Calculated properties

When Al2O3 (space group R-3) is calculated with PBE+D3(BJ), the V/N is 9.0 Å^3/atom. When Al2O3 (R-3c) is measured, the volume is 8.50 Å³/atom (diffraction).
We ran LDA on B1 YSe (remark: without LO-TO splitting) and found that its highest-frequency Γ mode without LO–TO splitting is 222 cm^-1.
When tetragonal SnGe (space group I-4m2) is calculated with PET-OMAD-S (machine-learned potential), the E_form is 0.11 eV/atom.
We ran PBEsol on trigonal CaMg2Bi2 (space group P-3m1) (uniaxially strained by -3% along [11-20]) and found that its V/N is 29.1 Å^3/atom. In experiments on unstrained CaMg2Bi2 (P-3m1), the volume is 29.57 Å³/atom (173 K, diffraction).
When monoclinic Ta3Si4C5Ge2 (space group Cm) is calculated with SCAN (remark: doubtful: it includes the strain energy of another functional's geometry), the E_form is 0.18 eV/atom.
When tetragonal BaPbTi2S6 (space group P4/mmm) is calculated with PET-OMat-S (machine-learned potential), the E_form is -1.19 eV/atom.
When a 2D sheet of FeNiO4 is calculated with PBE, the work function is 7.36 eV.
We ran PET-OMat-S (machine-learned potential) on tetragonal TiVC2 (space group P4/mmm) and found that its E_form is -0.68 eV/atom.